| Formula | Space group | System | Theory | Remark | Result | observed |
|---|---|---|---|---|---|---|
| SnSSe | P63mc | - | DD-RSH-CAM | - | calculated maximum gap around the Fermi energy 1.717 eV; calculated occupied-unoccupied gap 1.717 eV | SnSSe (alloy, P-3m1): band gap 1.59 eV (nanostructure, diffuse reflectance) |
| monoclinic Al3Ga2Mg2 | C2/m | - | PET-MAD-S 1.6 (machine-learned potential) | without LO-TO splitting | top zone-centre optical mode 320 1/cm | - |
| NaBeP | P-6m2 | (11-20) surface, 14.6 Å film | HSE12s | - | E_vac − E_CBM 3.21 eV | - |
| rhombohedral Ag3K3Sb2 | R-3m | - | GGA-PBEsol | - | elastic stiffness c33 41.17 GPa; elastic stiffness c44 11.95 GPa; Poisson's ratio (Voigt–Reuss–Hill average) 0.286; polycrystalline longitudinal elastic wave velocity vl 2.792 km/s; vt (polycrystal) 1.528 km/s; elastic Debye temperature θD 163.5 K | - |
| TiSn4S5Se5 | P3m1 | Br substituting for Se (site 3 of 5), 1 in 15 | rVV10 | doubtful | substitutional energy -0.68 eV | - |
| trigonal Co4WNb | P-3m1 | Pd incorporated on the Co sublattice (site 1 of 3), 1-in-24 replacement | r²SCAN | - | a-axis lattice constant 4.682 Å; c lattice constant 7.723 Å; avg. dopant–NN distance (6 neighbors) 2.454 Å; change in cell volume per atom 1.350 % | - |
| Zn3Y | - | slab cut parallel to the (001) plane, t ≈ 10 Å, outermost Zn atoms replaced with Cd | GGA-PBEsol | - | workfunction 3.23 eV | - |
| orthorhombic VTiO4 | Pmc21 | Fe incorporated on the vanadium sublattice, 1-in-4 replacement | HSE06 | - | calculated maximum gap around the Fermi energy 1.961 eV; calculated occupied-unoccupied gap 1.961 eV; M_tot per cell 7 Bohr magnetons; maximum atom-resolved spin moment 4.039 Bohr magnetons | - |
| cubic Pd2Li | Fd-3m | neutral Pd antisite on the Li site, 24-atom supercell | BEEF-vdW | - | electronic DOS in a window of about ±0.4 eV centered on the Fermi energy 0.668 states/eV per atom | - |
| tetragonal ZnK3F6 | I4/m | neutral F interstitial, 30-atom supercell, referenced to the pure elements | r²SCAN | - | E_f 0.48 eV | - |
| tetragonal PtLaAs(110) surface | I41md | 7.4 Å thick | TM | doubtful: it includes the strain energy of another functional's geometry | specific surface energy 1.19 J/m² | - |
| cubic Zn3Pd(111) surface | Pm-3m | 8.8 Å thick | GGA-PBEsol | - | workfunction 4.67 eV | - |
| orthorhombic CoFe2Mn2 | Fmmm | - | GGA-PBEsol | - | electronic DOS in a window of about ±0.2 eV centered on the Fermi energy 1.500 states/eV per atom; near-EF spin polarization 20.59 %; modulus of rigidity (Hill average) 93.03 GPa; VRH-averaged elastic modulus E 246.2 GPa; maximum atom-resolved spin moment 1.997 Bohr magnetons; Poisson's ratio (Voigt–Reuss–Hill average) 0.323 | - |
| Sr3Ni4Ge4 | I-43m | neutral Sr vacancy, 33-atom cell | r2SCAN+rVV10 | - | electronic DOS in a window of about ±0.4 eV centered on the Fermi energy 0.574 states/eV per atom | - |
| rhombohedral Li2HCl | R-3m | - | LDA | doubtful: it includes the strain energy of another functional's geometry | formation enthalpy -1.19 eV/atom | - |
| B-Nb2O5 | C2/c | Gd substituting for Nb, 1 in 8 | GGA-PBEsol | - | M_tot per cell 5 Bohr magnetons; maximum atom-resolved spin moment 6.653 Bohr magnetons | - |